formula; space group; system; theory; remark; result; expt.
TiSn4S5Se5; Cm, No. 8; -; HSE03; -; "calculated direct band gap 1.079 eV; hole conductivity effective mass (directional harmonic mean) 0.470 mₑ"; -
Hf3Pt2Se10; C2/m, No. 12; atomically thin sheet, 2L; vdW-DF-C09; -; calculated direct band gap 0.741 eV; -
SnGeSe2; P2_1/c, No. 14; atomically thin sheet, layer number N = 1; LDA; -; calculated direct band gap 1.281 eV; -
Ga4TeSeS2; Pm, No. 6; atomically thin sheet, 2L; HSE06+D3; -; calculated direct band gap 2.103 eV; -
TlSbTeO6; P312, No. 149; (11-20) surface plane, slab thickness = 7.9 Å; HISS; -; calculated direct band gap 3.976 eV; -
Cd2OSe; I-42d, No. 122; (110) surface plane, slab thickness = 7.9 Å; HISS; -; calculated direct band gap 2.153 eV; -
HgSe; Pmn2_1, No. 31; (100) surface plane, slab thickness = 7.9 Å; HSE06; doubtful: a label or description may not fit the structure that was computed; calculated direct band gap 1.139 eV; bulk HgSe (F-43m): band gap = 0.0 eV (zero-gap material)
hexagonal LaH3O3; P63/m; -; GW (G₀W₀@PBEsol); -; calculated direct band gap 5.355 eV; -
BaHAt; P4/nmm, No. 129; -; HSEsol; -; calculated direct band gap 3.407 eV; -
CdHgTe2; -; (001) film, about 12 Å thick (on the ordered crystal's own axes); WC; -; calculated direct band gap 1.027 eV; -
InGaS2; P2_1/m, No. 11; (010) surface plane, slab thickness = 9.2 Å; vdW-DF3-opt1; -; calculated direct band gap 1.615 eV; -
AlSiP3; Pnma; (001) surface, 12.1 Å film; HSE12s; -; calculated direct band gap 1.203 eV; -
CaZnOS; P6_3mc, No. 186; (11-20) surface plane, slab thickness = 9.3 Å; HSEsol; -; calculated direct band gap 3.900 eV; bulk CaZnOS (P63mc): band gap = 3.7 eV (experimental value quoted from Sambrook et al. 2007)
SnZnS2; Cm; sheet, 3 layers; r2SCAN+D3(BJ)-ATM+SOC; -; calculated direct band gap 2.436 eV; -
BeZnS2; -; (010) film, about 12 Å thick ({10-10} on the underlying hexagonal axes), with Te for the outermost S; WC; -; calculated direct band gap 1.248 eV; -
Zr2TiS6; C2/m, No. 12; atomically thin sheet, layer number N = 1; vdW-DF-cx; -; calculated direct band gap 0.604 eV; -
SrHfP2; R3m, No. 160; (11-20) surface plane, slab thickness = 9.6 Å; HSE06; -; calculated direct band gap 0.402 eV; -
RaPo; Fm-3m; -; HSE12; -; "calculated direct band gap 2.420 eV; hole conductivity effective mass (directional harmonic mean) 0.324 mₑ"; -
In4AlP2Sb3; C2; (100) surface, 9.7 Å film; HSE06; -; calculated direct band gap 1.547 eV; -
TiIrZnGa; F-43m, No. 216; -; r²SCAN; -; calculated direct band gap 0.742 eV; -
AlP; P4_2/mnm, No. 136; -; HSE06; -; calculated direct band gap 2.596 eV; AlP (F-43m): smallest direct gap = 3.6 eV (298 K, at zone centre)
SrTeF6; C2/m; -; HSE06; -; calculated direct band gap 5.684 eV; -
Ag2SnSe2Te; Cmc2_1, No. 36; (010) surface plane, slab thickness = 11.3 Å; r²SCAN; -; calculated direct band gap 0.895 eV; -
GeC; P2/m, No. 10; atomically thin sheet, 2L; HSE06+D3(BJ); -; calculated direct band gap 1.417 eV; -
Be2HgZnTe4; P3m1, No. 156; (11-20) surface plane, slab thickness = 10.4 Å; HSE06; -; calculated direct band gap 2.182 eV; -
Sr2Bi2O2Se3; C2/m, No. 12; -; HSE12; -; calculated direct band gap 1.934 eV; -
MgZn3Se3Te; P3m1; (11-20) surface, 8.2 Å film; HISS; -; calculated direct band gap 3.179 eV; -
LaCuO3; Pbcm; (100) surface, 8.0 Å film; HISS; -; calculated direct band gap 2.853 eV; -
In4AlAs3Sb2; R3m; (11-20) surface, 6.5 Å film; HSE12; -; calculated direct band gap 1.206 eV; -
KCNSe; Pbcm; (010) surface, 6.7 Å film; HSE06@PBE; -; calculated direct band gap 4.742 eV; -
RbK2P; Fm-3m, No. 225; (110) surface plane, slab thickness = 14.0 Å; PBEsol; -; calculated direct band gap 0.392 eV; -
YHBrI; R3m; -; r2SCAN+D3(BJ); -; calculated direct band gap 3.795 eV; -